Sr₃SiO(100) in Pnma, t_film = 10.6 Å
functional: HSE
calculated minimum direct band gap: 0.453 eV
experiment: bulk Sr3SiO (Pnma): band gap 0.84 eV (powder, diffuse reflectance)

RbMgBi in P4/nmm, (100) surface, 7.4 Å film
functional: HISS
calculated minimum direct band gap: 0.997 eV

Al₂O₃ (alumina) in P2₁/c, (010) face, t_film = 18.0 Å
functional: mBEEF
calculated minimum direct band gap: 4.083 eV
experiment: bulk Al2O3 (α (sapphire), R-3c): band gap 8.8 eV

LaFAt2 in R3m, sheet, 3 layers
functional: HSE06+D3
calculated minimum direct band gap: 3.114 eV

Sr₂HfTe₄ in Pbam
functional: HSE12s
calculated minimum direct band gap: 1.008 eV

SiS₂ (silicon disulfide) in Pna2₁, (010) face, t_film = 11.6 Å
functional: LDA
calculated minimum direct band gap: 2.656 eV

ordered Mg₀.₅Zn₀.₅O(100) in Pmma, t_film = 14.8 Å
functional: HSE12
calculated minimum direct band gap: 4.597 eV
experiment: Mg0.5Zn0.5O (alloy, P63mc): band gap 4.5 eV (film)

SrInClBr2 in P21/m
functional: HSE12+SOC
calculated minimum direct band gap: 3.987 eV

SnTe (tin telluride) in Pnma, nanosheet, 2-layer
functional: HSE
calculated minimum direct band gap: 0.771 eV
experiment: SnTe (ferroelectric distorted rock salt, 1 unit cell thick, Fm-3m): band gap 1.5 eV (few layers, film, 0.63 nm, (001) face, 4.7 K, scanning tunneling spectroscopy)

InGa₄P₄As in Cm
functional: r2SCAN+SOC
calculated minimum direct band gap: 1.603 eV

InGa₃TeSe₃ in Cm, nanosheet, layer count 1
functional: HISS
calculated minimum direct band gap: 2.197 eV
harmonic mean of the directional hole effective masses: 0.237 mₑ

LuAgTe₂ in P4̄2₁m
functional: WC
calculated minimum direct band gap: 0.798 eV

La2CoAlO6 in R-3, (11-20) surface, 10.7 Å film
functional: HSE
calculated minimum direct band gap: 3.218 eV

RuAsTe in P2₁/c
functional: r²SCAN
calculated minimum direct band gap: 1.370 eV

ordered FrBr₀.₈I₀.₂(100) in Immm, t_film = 5.2 Å
functional: GGA-PBEsol
calculated minimum direct band gap: 3.524 eV

CaPdSeO₆(112̄0) in P312, t_film = 7.5 Å
functional: MS-PBEl
calculated minimum direct band gap: 0.748 eV

InGa₂As₂Sb(100) in I4̄m2, t_film = 6.3 Å
functional: HSE
calculated minimum direct band gap: 1.007 eV

Pb₃SnSe₄, slab cut parallel to the (110) plane, slab thickness ca. 12 Å, Miller indices {100} in the underlying cubic lattice, Ge substitution at the outermost Sn positions
functional: HISS
calculated minimum direct band gap: 1.472 eV

Ruddlesden-Popper strontium orthotitanate(100) in I4/mmm, t_film = 3.9 Å
functional: HSE
calculated minimum direct band gap: 4.119 eV

Ba₃In₂As₄ in C2/m
functional: r2SCAN+SOC
calculated minimum direct band gap: 0.530 eV

paratellurite (tellurium dioxide), (100) face, t_film = 12.1 Å
functional: HSE
calculated minimum direct band gap: 4.138 eV
experiment: bulk TeO2 (alpha-TeO2 (paratellurite), P41212): smallest direct gap 3.79 eV (powder, diffuse reflectance spectroscopy)

KCaBrI₂(010) in P2₁/m, t_film = 9.1 Å
functional: HSE03
calculated minimum direct band gap: 4.593 eV

Mo₄S₅Se₂Te in Pm, nanosheet, layer count 1
functional: rVV10
calculated minimum direct band gap: 1.469 eV

CsKS(100) in P4/nmm, t_film = 10.1 Å
functional: HSEsol
calculated minimum direct band gap: 2.551 eV